Simulation summary

compound  space group  theory  remark  computed bandgap [eV]  measured
Ho4Ni3Bi4  P-43m  DFT (PBE)  4f levels left out  0.00  -
Pb$_{13}$Au$_6$Co$_8$Th$_{13}$  No. 146  r2SCAN meta-GGA  -  0.43  -
YLi$_3$Br$_6$  No. 5  r2SCAN+rVV10  -  4.58  -
HgPtPd$_4$Gd$_2$  No. 47  r2SCAN meta-GGA  -  0.00  -
Mo$_3$RbS$_3$  No. 176  r2SCAN meta-GGA  -  0.00  -
Rb3Na2Lu5O10  C2/m  HSE06 hybrid DFT  -  5.04  -
Be$_2$Ru$_2$Si  No. 139  r2SCAN meta-GGA  -  0.00  -
CsTl4BrF4  Cmcm  HSE06 hybrid DFT  -  3.89  -
GaPb$_2$Cl$_7$  No. 36  HSE06 hybrid DFT  -  4.86  -
AsCl$_9$  No. 15  r2SCAN+D4  -  1.38  -
Cr$_2$YO$_6$  No. 162  r2SCAN meta-GGA  -  0.00  -
AgRbSe  No. 129  HSE06 hybrid DFT  -  1.39  -
InLiRb$_2$I$_6$  No. 79  HSE06 hybrid DFT  -  2.20  -
Co$_2$Cs$_5$F$_{12}$  No. 83  r2SCAN+U  -  0.71  -
TaRhO$_4$  No. 109  DD-r2SCANH with spin-orbit coupling  -  2.61  -
AuPtCr$_2$  No. 47  DFT (PBE)  -  0.00  -
SrYNI2  C2/m  HSE06 hybrid DFT  -  3.33  -
Mg$_2$NaB$_2$  No. 194  r2SCAN meta-GGA  -  0.00  -
WSe$_3$  No. 40  HSE06 hybrid DFT  -  1.06  -
GaBiCs$_2$Br$_6$  No. 225  r2SCAN meta-GGA  -  0.98  -
Sc$_2$Mg$_3$Si$_3$O$_{12}$  No. 14  DD-r2SCANH  -  8.56  -
Fe$_2$MnCsSe$_4$  No. 3  HSE06 hybrid DFT  -  2.31  -
Cs2SF6  Fm-3m  HSE06 hybrid DFT  -  5.18  -
SnGeSeS  R3m  r2SCAN+rVV10  -  0.34  -
LuLiBr$_2$Cl$_2$  No. 13  HSE06 hybrid DFT  -  5.15  -
PdMnRb$_2$Br$_6$  No. 127  r2SCAN+U+rVV10  -  0.66  -
AmRu2P2  I4/mmm  r2SCAN meta-GGA  -  0.00  -
LaTlS$_2$  No. 166  HSEsol  -  2.47  -
AcKTe$_2$  No. 166  DFT (PBEsol)  -  1.74  -
orthorhombic perovskite ScNdO$_3$  -  HSE06 hybrid DFT  4f levels left out  6.15  ScNdO3 (Pnma): band gap 5.52 eV (film, ellipsometry)
LiSrVF6  P-31c  r2SCAN+U  -  1.87  -
Mn$_2$CsAsTe  No. 107  r2SCAN+rVV10  -  1.04  -